Computed values

Within vdW-DF-C09, a HfCa2O4(100) slab (#55) (8.5 Å thick film) is found to have a theoretical min. direct gap of 2.419 eV.
Within HSE06, the (311) surface plane of ceria (CeO2) (#225) (9.8 Å thick film) is found to have a theoretical min. direct gap of 3.644 eV. Experimentally, bulk CeO2 (cubic fluorite, Fm-3m) has a smallest direct gap of 3.27 eV (powder, UV-vis absorption).
Within HSE06, a HgBaKSb(110) slab (#216) (14.4 Å thick film) is found to have a theoretical min. direct gap of 1.051 eV.
Within HSE06, a K6O2Se(11-20) slab (#162) (13.8 Å thick film) is found to have a theoretical min. direct gap of 1.769 eV.
a chalcopyrite InAgSe2(110) slab (#122) (10.7 Å thick film) was studied in PBEsol, where its theoretical min. direct gap equals 0.936 eV. In experiments on bulk InAgSe2 (chalcopyrite, I-42d), the band gap is 1.24 eV (direct).
Within HSEsol, the (100) surface of In4GaN5 (Imm2) (5.2 Å film) is found to have a theoretical min. direct gap of 1.492 eV. When Ga0.2In0.8N (alloy, P63mc) is measured, the band gap is 0.98 eV (film, 10 K, photoluminescence).
Within HISS, the (10-11) surface of α-B (R-3m) (4.0 Å film) is found to have a theoretical min. direct gap of 0.700 eV. In experiments on B (amorphous), the smallest direct gap is 2.08 eV (298 K, onset of direct absorption, tentative assignment, 0.37 um film, optical absorption).
Within HSE06, an IrSiTe(010) slab (#14) (12.5 Å thick film) is found to have a theoretical min. direct gap of 0.678 eV.
Within MS0, a (11-20) surface slab of ScYRb2S4 (~8 Å thick, outermost Rb replaced by Cs) is found to have a theoretical min. direct gap of 2.724 eV.
Within HISS, Sn2PtS5Se (Cm) is found to have a theoretical min. direct gap of 2.307 eV and a directionally averaged hole effective mass (harmonic mean) of 1.044 m0.
a CoGeTe(001) slab (#61) (11.0 Å thick film) was studied in r2SCAN, where its theoretical min. direct gap equals 0.393 eV. When bulk CoGeTe (orthorhombic, Pbca) is measured, the band gap is 0.6 eV (approximate).
Within rVV10, a 2D sheet of CuTlS (#129) (1 monolayer) is found to have a theoretical min. direct gap of 0.702 eV.
Within LAK, the (100) surface of Ge2STe (P21/m) (11.5 Å film) (remark: doubtful: the cells may differ in a second way, such as a distortion that only some of them made, so their differences needn't come from the stated change) is found to have a theoretical min. direct gap of 1.164 eV.
a SnY4Te4(010) slab (#12) (4.3 Å thick film) was studied in r²SCAN+SOC, where its theoretical min. direct gap equals 0.618 eV.
Within HSE06, a Hg3S2Se(010) slab (#36) (10.9 Å thick film) is found to have a theoretical min. direct gap of 1.261 eV.
The (11-20) surface of LiMgH3 (R-3) (9.9 Å film) was studied in HSE06, where its theoretical min. direct gap equals 4.616 eV.
RbIn4I5 (I4/m) was studied in HISS, where its theoretical min. direct gap equals 2.519 eV and its directionally averaged hole effective mass (harmonic mean) equals 0.508 m0.
a zinc-blende AlAs(110) slab (16.1 Å thick film) was studied in HSE06@PBE, where its theoretical min. direct gap equals 2.244 eV. In the lab, bulk AlAs (zincblende, F-43m) shows a smallest direct gap of 3.1 eV (low temperature).
Within HISS+SOC, a 2D sheet of Pt2HfS6 (#148) (thickness of 2 layers) is found to have a theoretical min. direct gap of 2.846 eV and a directionally averaged hole effective mass (harmonic mean) of 0.763 m0.
KGaH2 (Cmcm) was studied in LDA, where its theoretical min. direct gap equals 1.076 eV.
Within HSE06+D3, a sheet of Sb2SeTe2 (P21/m) (1 layer) is found to have a theoretical min. direct gap of 1.294 eV. Measurements on bulk Sb2SeTe2 (alloy, R-3m) find a band gap of 0.24 eV (300 K, infrared transmission).
Within MS0, RbAuSeS2 (C2/c) is found to have a theoretical min. direct gap of 2.259 eV.
Within HSEsol, a SnHgYb(11-20) slab (#186) (7.2 Å thick film) (remark: doubtful) is found to have a theoretical min. direct gap of 0.293 eV.
a Zn4HgS2Te3(010) slab (#8) (8.3 Å thick film) was studied in HISS+SOC, where its theoretical min. direct gap equals 2.692 eV.